According to DFT (r2SCAN), Hf5ZrC2N4 (space group P-3m1) has a calculated electronic band gap of 0.00 eV.
According to DFT (r2SCAN), HgCl (space group I4/mmm) (under biaxial strain of +1% in the (100) plane) has an average electron effective mass of 0.66 mₑ.
According to DFT (PBE), NaLaHf2O6 (space group Amm2) (at 6 GPa) has a unit-cell parameter a of 8.200 Å, a b of 5.702 Å, a c of 5.735 Å, a crystallographic density D<sub>x</sub> of 7.616 g/cm3, an average nearest-neighbor distance of 2.135 Å and a d<sub>min</sub>(Na–first shell) of 2.539 Å.
At the r²SCAN+SOC level, CsKPdBr<sub>4</sub> (space group Pmmm) shows a calculated electronic band gap of 1.46 eV.
According to mBJ, SnSiO4 (space group Cmmm) (Pm order with 67% unlike pairs) has a calculated electronic band gap of 3.82 eV.
At the PET-MAD-S 1.6 (machine-learned potential) level, InSc<sub>3</sub>O<sub>6</sub> (space group Cm) (under biaxial strain of +3.6% in the (010) plane) shows a cell volume per atom of 13.0 Å³/atom.
At the DFT (r2SCAN) level, RbO<sub>3</sub>Br (space group R3m) (keeping the CsO<sub>3</sub>Br lattice) shows a calculated E<sub>g</sub> (direct) of 4.620 eV.
At the DFT (PBEsol) level, BaLaCo<sub>2</sub>O<sub>6</sub> (space group P4/mmm) (under biaxial strain of -1% in the (001) plane) (remark: doubtful) shows a net magnetization of 0.43 μB per atom. In the lab, unstrained Ba0.5La0.5CoO3 (P4/mmm) shows a saturation moment per atom of 0.4 μB (5 K, SQUID magnetometry).
According to DFT (r2SCAN), Be2Ir4GaAl (space group R-3m) (+0.8% biaxial strain in the (0001) plane) has an electronic density of states near the Fermi level (within about 0.2 eV) of 0.223 states/eV per atom, an E(ε) − E(0) of 2.079 meV per atom and an average in-plane stress (σ<sub>xx</sub> + σ<sub>yy</sub>)/2 (tensile > 0) of 3.473 GPa.
At the PBE+D3 level, wurtzite ZnO (space group P6<sub>3</sub>mc) (remark: without LO-TO splitting) shows a maximum zone-center phonon frequency (no LO-TO splitting) of 528 1/cm. Experiment gives it a highest zone-centre phonon of 552 cm⁻¹ (the silent B1 mode, at 10 K, by inelastic neutron scattering, on a single crystal).
According to DFT (PBEsol), HgZn<sub>3</sub>S<sub>2</sub>Te<sub>2</sub> (space group P3m1) (under biaxial strain of -0.5% in the (0001) plane) has a cell volume per atom of 24.8 Å³/atom.
According to DFT (PBEsol), Sr<sub>2</sub>CoTeO<sub>6</sub> (space group I4/m) has a cell volume per atom of 12.4 Å³/atom.
According to PET-MAD-S 1.6 (machine-learned potential), In<sub>2</sub>GaP<sub>3</sub> (space group P3m1) (keeping the In<sub>2</sub>GaAs<sub>3</sub> lattice) has an isotropic shear modulus μ (Hill approximation) of 33.56 GPa, an isotropic Young's modulus in the Voigt–Reuss–Hill (VRH) scheme of 80.08 GPa, an elastic stiffness constant C<sub>11</sub> of 90.72 GPa, an elastic stiffness constant C<sub>12</sub> of 22.04 GPa, an elastic stiffness constant C<sub>13</sub> of 15.44 GPa and an elastic stiffness constant C<sub>33</sub> of 104.6 GPa.
According to DFT (PBE), V<sub>6</sub>PtPd (space group P4/mmm) has a calculated electronic band gap of 0.00 eV.
According to PET-OMat-S (machine-learned potential), NaAs (space group P4/mmm) has a cell volume per atom of 20.5 Å³/atom.
According to hybrid DFT (HSE06), Mg<sub>5</sub>Cd<sub>2</sub>O<sub>7</sub> (space group C2/m) has a calculated electronic band gap of 3.15 eV.